Simulation summary

Compound & Space group & Case & Method & Result & observed \\
\hline
triclinic C24H26O6S2 & P-1, #2 & - & r2SCAN+rVV10 shifted to the HSE06 gap & principal refractive index at 589 nm (axis inclined 45° to c) 1.62; 589 nm refractive index along an indicatrix axis inclined at 18° to a 1.85; n (λ = 589 nm, E at 40° to b) 2.00 & - \\
triclinic CsB9H14 (cesium tetradecahydrononaborate) & P-1, #2 & - & r2SCAN meta-GGA & average Bader volume per Cs atom 39.4 Å^3; average Bader volume per B atom 5.9 Å^3; average Bader volume per H atom 10.5 Å^3 & - \\
trigonal Rb3BaMn2F9 & P-3m1, #164 & - & r2SCAN+U & electron DOS mass mde 0.56 m₀; effective DOS Nc (T = 300 K) 1.1e+19 cm⁻³; energy of the next same-spin conduction band above the lowest conduction band 1.65 eV; hole DOS mass mdh 30 m₀; effective density of states in the valence band at 300 K 4.2e+21 cm⁻³; ΔE to next VB (same spin) 0.00 eV & - \\
orthorhombic Cm2Se2S & Cmcm, #63 & - & HSE06 hybrid DFT & calculated minimum direct band gap 1.50 eV; calculated Eg (with SOC) 0.90 eV & - \\
tetragonal Cs2CaEuSb2 & P-4m2, #115 & - & r2SCAN+rVV10 shifted to the HSE06 gap & n(0) 2.31; electronic contribution to the dielectric constant 5.33; refractive index at 589 nm 2.71; static electronic birefringence 0.009; Δn(589 nm) 0.051; photon energy at which the direct absorption coefficient reaches 1 μm⁻¹ 2.10 eV & - \\
Rh5Ir4Pt & P4/mmm & - & r2SCAN meta-GGA & Rh 4d orbital occupancy per atom 8.1; DOS-weighted average of E − EF over occupied Rh 4d states -3.32 eV; Ir 5d orbital occupancy per atom 7.8; DOS-weighted average of E − EF over occupied Ir 5d states -3.77 eV; Pt 5d orbital occupancy per atom 8.8; DOS-weighted average of E − EF over occupied Pt 5d states -3.72 eV & - \\
Pd2SbO6 & P42/mnm & - & r2SCAN meta-GGA & calculated energy band gap 0.00 eV & - \\
hexagonal La5Pb3I & P63/mcm, #193 & - & r2SCAN meta-GGA & imaginary dielectric function ε2 (interband only) at 0.5 eV 19; imaginary dielectric function ε2 (interband only) at 0.75 eV 20; imaginary dielectric function ε2 (interband only) at 1 eV 26; imaginary dielectric function ε2 (interband only) at 1.25 eV 20; imaginary dielectric function ε2 (interband only) at 1.5 eV 17; imaginary dielectric function ε2 (interband only) at 2 eV 17 & - \\
monoclinic LiY2IrO6 & P21/c, #14 & Mössbauer hyperfine parameters of 193Ir & r2SCAN meta-GGA & Ir isomer shift relative to Ir metal 0.07 mm/s & - \\
tetragonal BaCrS2 & P4/nmm, #129 & - & r2SCAN meta-GGA & principal component of the electric field gradient at the barium site 2.89 ×10²¹ V/m²; ηQ(Ba) 0.00; absolute value of the nuclear quadrupole coupling constant of barium 16.5 MHz; highest zero-field quadrupole resonance frequency of the Ba nuclei 8.26 MHz; principal component of the electric field gradient at the chromium site -3.92 ×10²¹ V/m²; ηQ(Cr) 0.01 & - \\
tetragonal YScAgAu & P4mm, #99 & - & r2SCAN meta-GGA & principal component of the electric field gradient at the yttrium site -3.06 ×10²¹ V/m²; ηQ(Y) 0.00; principal component of the electric field gradient at the scandium site 0.96 ×10²¹ V/m²; ηQ(Sc) 0.00; absolute value of the nuclear quadrupole coupling constant of scandium 5.13 MHz; highest zero-field quadrupole resonance frequency of the Sc nuclei 1.10 MHz & - \\
tetragonal La2InSi2 & P4/mbm, #127 & - & r2SCAN meta-GGA & DOS at the Fermi level 0.45 per eV per atom & - \\
monoclinic Y2Te & C2/m, #12 & - & r2SCAN+rVV10 & modulus of rigidity 31.9 GPa; modulus of elasticity 80.8 GPa; Poisson's coefficient ν 0.27; crystal density 5.80 g/cc; bulk modulus −V(∂P/∂V) 57.4 GPa; universal anisotropy factor AU 1.2 & - \\
N & P42/mnm & - & HSE06 hybrid DFT & calculated minimum direct band gap 9.38 eV; calculated Eg (with SOC) 9.12 eV & N2 (Pa-3): optical gap = 8.5 eV (film, 6 K, VUV absorption) \\
triclinic Sr3Cr2O8 & P-1, #2 & - & r2SCAN+U & formation enthalpy -2.67 eV atom⁻¹ & - \\
monoclinic Y4Mg3Mn2 & P2/m, #10 & - & r2SCAN meta-GGA & DOS at the Fermi level 0.82 per eV per atom & - \\
WO2F2 & Pmc21 & - & r2SCAN+rVV10 shifted to the HSE06 gap & refractive index at 589 nm for light polarized along a 1.60; n (E ∥ b, λ = 589 nm) 1.79; RI at 589 nm (along c) 1.80 & - \\
Sc4P3 & R-3m & - & r2SCAN meta-GGA & λ_dip (reflectance) 610 nm; reflectivity at the dip wavelength 26 % & - \\
tetragonal Mn2PtGa & P4/mmm, #123 & - & r2SCAN meta-GGA & V/N 14.6 A^3/atom & - \\
SrPt4Sn & F-43m & - & r2SCAN meta-GGA & DOS at the Fermi level 0.55 per eV per atom & - \\
rhombohedral MgCu3Ga3 & R-3, #148 & - & r2SCAN meta-GGA & imaginary dielectric function ε2 (interband only) at 0.5 eV 48; imaginary dielectric function ε2 (interband only) at 0.75 eV 20; imaginary dielectric function ε2 (interband only) at 1 eV 13; imaginary dielectric function ε2 (interband only) at 1.25 eV 11; imaginary dielectric function ε2 (interband only) at 1.5 eV 9.8; imaginary dielectric function ε2 (interband only) at 2 eV 18 & - \\
La4PdSn3 & Pmm2 & - & r2SCAN meta-GGA & average Bader volume per La atom 26.2 Å^3; average Bader volume per Pd atom 31.7 Å^3; average Bader volume per Sn atom 36.9 Å^3 & - \\
Chevrel phase HoMo6Se8 & - & - & r2SCAN meta-GGA & imaginary dielectric function ε2 (interband only) at 0.5 eV 8.5; imaginary dielectric function ε2 (interband only) at 0.75 eV 4.0; imaginary dielectric function ε2 (interband only) at 1 eV 2.3; imaginary dielectric function ε2 (interband only) at 1.25 eV 2.8; imaginary dielectric function ε2 (interband only) at 1.5 eV 5.3; imaginary dielectric function ε2 (interband only) at 2 eV 12 & - \\
hexagonal Ni2HfGe & P63/mmc, #194 & - & r2SCAN meta-GGA & mean ε2 over 800–2500 nm (interband only, no Drude term) 23 & - \\